Simulation summary

[DD-RSH-CAM with spin-orbit coupling] Zn3Ga2N4 (P63/mmc): calculated minimum direct energy gap less the fundamental gap with the dielectric-dependent range-separated hybrid DD-RSH-CAM = 0.00 eV
[r²SCAN+D4] Sb2Te3 (#12): mean atomic volume = 33.6 A^3/atom; vs observed: Sb2Te3 (R-3m): volume = 31.97 Å³/atom (302 K, diffraction)
[r²SCAN] Cu4Na3O8 (#2): calculated bandgap energy = 0.00 eV
[r²SCAN] CuBS2 (#33): mean atomic volume = 14.1 A^3/atom
[r²SCAN] BeAg11Mg4 (#63): ΔH_f = -0.07 eV atom⁻¹
[HSE06] AlGaSe3 (#9): calculated bandgap energy = 2.43 eV
[r²SCAN] TlPdSi (#198): ΔH_f = -0.06 eV atom⁻¹
[r²SCAN] Li17MnTiTa17O36 (Cm): G = 117 GPa, E-modulus = 288 GPa
[r²SCAN] Zr6O2N5 (#166): Wulff-averaged surface energy = 0.36 J m⁻², area fraction of the dominant facet family in the Wulff shape = 82 %, flatness of the equilibrium crystal habit = 10.03, degree of elongation of the equilibrium particle shape = 1, equilibrium morphology sphericity = 0.43
[HSE06] MgBaSbF (#129) (remark: or more): largest eigenvalue of the HSE06 hole effective mass tensor = 50 m0
[r²SCAN] Ga2ZnGeAsP3 (#36): r2SCAN high-frequency relative permittivity = 10.43
[r²SCAN+rVV10] CdTeI6 (R3): net magnetization = 0.00 μ_B/atom